| Crystal | Symmetry | Case | lab value | Method | Remark | Result |
|---|---|---|---|---|---|---|
| Ca$_{3}$Gd$_{9}$Al$_{13}$Si$_{7}$O$_{44}$N$_{4}$ | C2, no. 5 | - | - | DFT-r2SCAN | - | B$_{0}$ 182 GPa |
| BaO (baria) | P6$_{3}$/mmc, no. 194 | - | BaO (Fm-3m): cohesive energy 983 kJ/mol (298 K, standard enthalpy of atomisation); BaO (cubic, Fm-3m): density 5.992 g/cm³ (single crystal, 298 K) | DFT-r2SCAN | - | density ρ 6.08 g/cm^3; decomposition energy (negative if stable) 11 meV/atom; cohesive energy 5.19 eV atom⁻¹ |
| AgAuSe | C2/m, no. 12 | - | - | r2SCANh | - | calculated band gap E$_{g}$ 0.95 eV |
| zinc-blende scandium monophosphide | - | - | ScP (Fm-3m): volume 18.74 Å³/atom (diffraction) | DFT-r2SCAN | - | atomic volume 26.0 Å^3/atom |
| KTlAl$_{2}$As$_{4}$S$_{10}$ | P1, no. 1 | germanium on the arsenic site | - | the study of a defect (r2SCAN, against HSE06's band edges, with one trapped carrier's self-interaction removed) | - | dopant formation energy at mid-gap 1.03 eV |
| Be$_{2}$V$_{2}$O$_{7}$ | P$\bar{1}$, no. 2 | - | - | r2SCAN+rVV10 | - | formation energy per atom -2.62 eV atom⁻¹ |
| RbTaTeO$_{6}$ | Imma, no. 74 | - | - | DFT-r2SCAN | - | net magnetic moment μ 0.00 μ_B/atom |
| Na2SrAl2SiO4(PO4)2 | I41/acd | - | - | DFT-r2SCAN | - | atomic volume 10.3 Å^3/atom |
| Ag$_{2}$PbMgS$_{4}$ | I$\bar{4}$, no. 82 | neutral silver-site vacancy | - | r2SCAN+rVV10 | - | net magnetic moment of the vacancy supercell relative to the pristine supercell 0.00 Bohr magnetons |
| Co2V2O7 | P21/c | - | - | DFT-r2SCAN | - | highest magnetic moment on any atom 2.50 Bohr magnetons; magnetic polarization J 0.00 T; energy gain of the FM state over the most stable alternative spin configuration -6 meV per magnetic atom |
| MoAl$_{3}$ | Immm, no. 71 | - | - | DFT-r2SCAN | - | formation energy per atom -0.31 eV atom⁻¹ |
| Ba$_{2}$MgCl$_{6}$ | P$\bar{3}$, no. 147 | - | - | r2SCAN+rVV10 | - | G 17 GPa; Young's modulus E 43 GPa |
| Li$_{29}$Zn$_{2}$O(CN$_{2}$)$_{15}$(NH$_{2}$) | Cm, no. 8 | - | - | DFT-r2SCAN | - | calculated band gap E$_{g}$ 2.88 eV |
| Ti$_{3}$AlB$_{3}$Sb | P$\bar{6}$m2, no. 187 | - | - | DFT-r2SCAN | - | calculated band gap E$_{g}$ 0.00 eV |
| pyrite-type zinc dioxide | - | - | - | DFT-PBEsol | - | atomic volume 9.6 Å^3/atom |
| KHf$_{4}$Nb$_{2}$N$_{9}$ | C2/m, no. 12 | (001) face | - | DFT-r2SCAN | - | surface energy σ 0.29 J m-2 |
| Mg$_{10}$Ni$_{5}$Sc$_{4}$O$_{21}$ | C2/m, no. 12 | - | - | r2SCAN, without spin-orbit coupling, over all directions | or more | electron effective mass 50.00 m_e |
| Pt$_{2}$Zn | P2/m, no. 10 | - | - | DFT-r2SCAN | - | B$_{0}$ 221 GPa |
| Pt$_{2}$BiSb | P$\bar{6}$m2, no. 187 | - | - | r2SCAN+rVV10 | - | net magnetic moment μ 0.00 μ_B/atom |
| CaCdIn$_{4}$Se$_{4}$S$_{4}$ | F$\bar{4}$3m, no. 216 | - | - | r2SCAN+rVV10 | - | atomic volume 25.6 Å^3/atom |
| BaBe$_{2}$O$_{3}$ | Fddd, no. 70 | no spin | - | DFT-r2SCAN | - | formation energy per atom -2.89 eV atom⁻¹ |
| ScV$_{17}$B$_{36}$ | P6/mmm, no. 191 | - | - | DFT-r2SCAN | - | formation energy per atom -0.79 eV atom⁻¹ |
| Ba$_{3}$AuI$_{5}$ | Pnma, no. 62 | - | - | r2SCAN+rVV10 | - | density ρ 5.76 g/cm^3; cohesive energy 3.81 eV atom⁻¹ |
| Li$_{3}$Ca$_{2}$PN$_{4}$ | P2$_{1}$/m, no. 11 | (110) face | - | DFT-r2SCAN | - | surface energy σ 1.12 J m-2 |
| Ba5B3N6 | Im-3m | - | - | r2SCAN+rVV10 | - | atomic volume 19.1 Å^3/atom |
| Mg$_{14}$Ge$_{17}$N$_{32}$ | P1, no. 1 | - | - | DFT-r2SCAN | - | decomposition energy (negative if stable) 32 meV/atom |
| Ti$_{2}$BP | P6$_{3}$/mmc, no. 194 | (10$\bar{1}$0) face | - | DFT-r2SCAN | - | surface energy σ 1.85 J m-2 |
| Ga(SeH)Se | Cc, no. 9 | - | - | DFT-HSE06 | - | calculated direct band gap 2.87 eV; calculated fundamental gap including spin–orbit effects 2.80 eV |
| LuNiAs | Pnma, no. 62 | - | - | DFT-r2SCAN | - | density ρ 10.44 g/cm^3; decomposition energy (negative if stable) 81 meV/atom; cohesive energy 5.00 eV atom⁻¹; Fermi-level density of states 0.09 per eV per atom |
| Co$_{2}$VF$_{6}$ | P4$_{2}$/mnm, no. 136 | - | - | r2SCAN+U | - | B$_{0}$ 113 GPa |
| CdI2-type GeI2 | P-3m1 | (01-12) surface | - | r2SCAN+rVV10 | - | surface energy σ 0.20 J m-2 |
| CaMg$_{2}$AlN$_{3}$ | P6$_{3}$mc, no. 186 | - | - | r2SCAN+rVV10 | - | formation energy per atom -1.12 eV atom⁻¹ |